Computed values

Compound & Symmetry & Case & Method & Remark & Result & experiment \\
\hline
TiTaCu(100) slab & P4/nmm, No. 129 & 8.0 Å film & hybrid DFT (HSE06) & - & density of states within about 0.2 eV of the Fermi level 0.657 states/eV per atom & - \\
Mg$_{3}$MoO$_{6}$ & R3, No. 146 & $\mathrm{Li_{Mg}}$ defect (site 1 of 3), 1 in 21 & r²SCAN+D3(BJ)-ATM & - & substitution energy 3.70 eV & - \\
Mo$_{2}$SnS$_{6}$ & P3m1, No. 156 & - & HISS & - & calculated widest gap near the Fermi level 0.651 eV; calculated gap between filled and empty levels 0.651 eV & - \\
Ta$_{11}$TiAl$_{3}$C$_{9}$ & Cm, No. 8 & close pair & r²SCAN+SOC & doubtful: it includes the strain energy of another functional's geometry & interaction energy of the pair (negative for attraction) 0.422 eV & - \\
VWSn(101) slab & I4/mmm, No. 139 & 12.5 Å film & AM05 & - & work function 3.46 eV & - \\
Au$_{5}$Ag & P4/mmm, No. 123 & - & HISS & - & density of states within about 0.4 eV of the Fermi level 0.228 states/eV per atom & - \\
Y$_{2}$GaTe(11-20) slab & R-3m, No. 166 & 10.1 Å film & DFT (PBEsol) & - & mean distance to the nearest neighbour 2.884 Å; distance between the film's outermost nuclei 8.597 Å; shortest distance between two atoms 2.763 Å & - \\
Hf$_{4}$NbC$_{5}$(100) slab & I4/m, No. 87 & 14.5 Å film & mBEEF & - & density of states within about 0.2 eV of the Fermi level 0.190 states/eV per atom & - \\
CaNbO$_{3}$(11-20) slab & R3c, No. 161 & 8.3 Å film & r²SCAN+D3(BJ)-ATM & - & density of states within about 0.2 eV of the Fermi level 0.353 states/eV per atom & - \\
NiAu & P4/nmm, No. 129 & - & DFT-LDA & - & net magnetic moment 0.20 μB per atom & - \\
orthorhombic MgGeN2 & Pna21 & - & HISS & - & calculated widest gap near the Fermi level 5.229 eV; calculated gap between filled and empty levels 5.229 eV & MgGeN2 (Pna21): band gap = 4.28 eV (film, optical transmittance) \\
Ru$_{2}$RhAl$_{3}$ & P-3m1, No. 164 & neutral $\mathrm{V_{Rh}}$ defect, 36-atom cell, from the pure elements & r²SCAN+D3(BJ)-ATM & - & formation energy 2.95 eV & - \\